{"formula": "A15 Nb₃Ge", "xc": "PET-OMat-S (machine-learned potential)", "volume [Å³ per atom]": 17.3, "measured": "volume 17.25 Å³/atom (diffraction)"}